First-principles data

Ti5Ru [P4/mmm] by PET-OMat-S (machine-learned potential) (remark: without LO-TO splitting) -> highest phonon wavenumber at q = 0 (without LO–TO splitting) 298 cm-1
Ba3O9SrTa2 [No. 164], +1% (0001) biaxial strain by DFT-PBEsol -> atomic volume 15.4 Å³/atom [lab value: unstrained Ba3O9SrTa2 (P63/mmc): volume = 16.34 Å³/atom (diffraction)]
N2SrTi [No. 129] by PET-OMat-S (machine-learned potential) (remark: without LO-TO splitting) -> highest phonon wavenumber at q = 0 (without LO–TO splitting) 800 cm-1
BaSe6Ta2 [No. 162] by DFT (LDA) -> heat of formation -0.91 eV/atom
FeIr2Ta [No. 119] by DFT (r2SCAN) (remark: not the ground state; without LO-TO splitting) -> highest phonon wavenumber at q = 0 (without LO–TO splitting) 235 cm-1
CaIn2S4 [No. 227] by DFT (r2SCAN) -> ⟨ε_∞⟩ 5.417, zero-frequency electronic refractive index (directional average) 2.328, n_e − n_o 0.000
RbBrF6 [R-3m], +3% biaxial strain in the (10-10) plane by DFT-PBEsol (remark: without LO-TO splitting) -> highest phonon wavenumber at q = 0 (without LO–TO splitting) 554 cm-1 [lab value: unstrained RbBrF6 (R-3): highest zone-centre phonon = 564 cm⁻¹ (powder, Raman spectroscopy at room temperature)]
ordered Hg0.5Zn0.5S [No. 156] by Stillinger-Weber (force field) -> C44 22.73 GPa, isotropic Poisson ratio (VRH) 0.353, polycrystalline longitudinal elastic wave velocity v_l 4.474 km/s, transverse acoustic velocity v_T in polycrystalline form 2.133 km/s, Θ_D (elastic) 253.7 K
MgO3Sb [No. 148] by DFT-PBEsol (remark: without LO-TO splitting) -> highest phonon wavenumber at q = 0 (without LO–TO splitting) 636 cm-1
BaO6SnTe [No. 188] by DFT (r2SCAN) -> atomic volume 15.9 Å³/atom
Pb3Si5 [No. 8] by DFT (LDA) -> Θ_D (elastic) 282.4 K
InNb3 [No. 123] by r²SCAN-L -> atomic volume 19.0 Å³/atom [lab value: InNb3 (Pm-3n): volume = 18.64 Å³/atom (diffraction)]
ordered In0.5Ga0.5N [No. 166], -0.8% (10-10) biaxial strain by PET-OMAD-S (machine-learned potential) -> E_strain 1.453 meV per atom, mean in-plane normal stress in the tension-positive convention -2.642 GPa
LiNaSe [No. 129] by DFT (r2SCAN) (remark: doubtful) -> directionally averaged hole effective mass (harmonic mean) 0.664 m₀
FrI2K [No. 166], -3% (0001) biaxial strain by DFT (r2SCAN) -> ε_zz (z normal to the (0001) plane) 3.313 %
ordered In0.75Ga0.25As [No. 160], cell parameters taken from In3GaP4 by HISS -> calculated E_g (direct) 1.156 eV [lab value: unstrained In0.75Ga0.25As (alloy, F-43m): band gap = 0.57 eV (12 K, band-to-band photoluminescence peak)]
rock-salt SrSe [Fm-3m] by DFT (LDA) -> bulk modulus 50 GPa [lab value: bulk modulus = 43 GPa (rock-salt)]
MgScHf [P3m1] by HSE12 (remark: without LO-TO splitting) -> highest phonon wavenumber at q = 0 (without LO–TO splitting) 233 cm-1
S2Te2TiW [No. 187], under uniaxial strain of +2% in the [11-20] direction by r²SCAN+rVV10 -> lattice constant a 3.442 Å, unit-cell parameter c 13.04 Å, density 6.758 g cm⁻³, mean nearest-neighbour (NN) spacing 2.589 Å, minimum first-shell coordination distance d_min of Te 2.705 Å, largest Te–ligand distance in the first coordination shell 2.719 Å
Ba2IPt [No. 11] by DFT-PBEsol -> D(E) averaged from about 0.4 eV below to about 0.4 eV above E_F 0.505 states/eV per atom, isotropic shear modulus μ (Hill approximation) 12.78 GPa, Young's modulus E in the Hill approximation 33.59 GPa, ω_max(Γ) of the simulation cell 115.0 cm-1, isotropic Poisson ratio (VRH) 0.314, polycrystalline longitudinal elastic wave velocity v_l 2.579 km/s
Nb2Sb3Ta [No. 109] by DFT-PBEsol -> C44 65.44 GPa, isotropic Poisson ratio (VRH) 0.299, polycrystalline longitudinal elastic wave velocity v_l 4.843 km/s, transverse acoustic velocity v_T in polycrystalline form 2.591 km/s, Θ_D (elastic) 313.9 K
CuMo4Pt3 [No. 38] by PET-OMat-S (machine-learned potential) (remark: without LO-TO splitting) -> highest phonon wavenumber at q = 0 (without LO–TO splitting) 231 cm-1
AuK5O2Te [No. 123] by DFT (r2SCAN) -> effective mass of electrons 0.91 m₀
pyrochlore O7Sc2Si2 by hybrid DFT (HSE06) -> lattice constant a 9.269 Å, density 4.304 g cm⁻³, mean nearest-neighbour (NN) spacing 1.840 Å, minimum first-shell coordination distance d_min of Sc 2.007 Å, largest Sc–ligand distance in the first coordination shell 2.007 Å [lab value: a = 9.287 Å (powder, X-ray diffraction), density = 4.28 g/cm³ (pyrochlore)]